chalcopyrite magnesium silicon phosphide, +3% (001) biaxial strain, out-of-plane dimension fixed | PBE (remark: without LO-TO splitting) | highest zone-center phonon frequency: 434 cm-1
half-Heusler HfNiSn (space group F-43m), -4.5% uniaxial strain along [111] | PET-MAD-S 1.6 (machine-learned potential) (remark: without LO-TO splitting) | highest zone-center phonon frequency: 264 cm-1
PtCu2Al2 (space group R3m) | SevenNet-l3i5 (machine-learned potential) (remark: without LO-TO splitting) | highest zone-center phonon frequency: 422 cm-1
WTeSe, 2D slab, biaxial strain ε∥ = +0.75% | PBEsol (remark: without LO-TO splitting) | highest zone-center phonon frequency: 283 cm-1
ScBiAl2O6 (space group R3) | PBE (remark: without LO-TO splitting) | highest zone-center phonon frequency: 693 cm-1
Sr2Bi2Se5 (space group P-3m1) | rev-vdW-DF2 (remark: without LO-TO splitting) | highest zone-center phonon frequency: 189 cm-1
Au2Zn (space group Fd-3m) | PET-MAD-S 1.6 (machine-learned potential) (remark: without LO-TO splitting) | highest zone-center phonon frequency: 246 cm-1
B2 CoGa (space group Pm-3m), under uniaxial strain of +1.6% in the [111] direction | PBE (remark: without LO-TO splitting) | highest zone-center phonon frequency: 233 cm-1
zinc-blende gallium(III) nitride (space group F-43m), (110) biaxial strain, ε = -1.2% | GFN1-xTB (tight binding) (remark: without LO-TO splitting) | highest zone-center phonon frequency: 425 cm-1; vs observed: unstrained GaN (F-43m): highest zone-centre phonon 552 cm⁻¹
InAl5As6 (space group Pmm2) | PBEsol (remark: without LO-TO splitting) | highest zone-center phonon frequency: 374 cm-1
TiVCN (space group P4/mmm), lattice parameters set to TiNbCN values | PBEsol (remark: without LO-TO splitting) | highest zone-center phonon frequency: 570 cm-1
rock-salt tantalum monocarbide (space group Fm-3m) | PBE (remark: without LO-TO splitting) | highest zone-center phonon frequency: 544 cm-1
Al7As6Sb (space group I-4m2) | PET-OMAD-S (machine-learned potential) (remark: without LO-TO splitting) | highest zone-center phonon frequency: 379 cm-1
In4TeSeS2 (space group P3m1) | LDA (remark: without LO-TO splitting) | highest zone-center phonon frequency: 270 cm-1
LiNiO6Cl (space group P312) | PBE (remark: without LO-TO splitting) | highest zone-center phonon frequency: 701 cm-1
Sb2Te3 (space group R-3m) | r²SCAN+rVV10 (remark: without LO-TO splitting) | highest zone-center phonon frequency: 173 cm-1; vs observed: highest zone-centre phonon 165 cm⁻¹ (rhombohedral, Raman spectroscopy)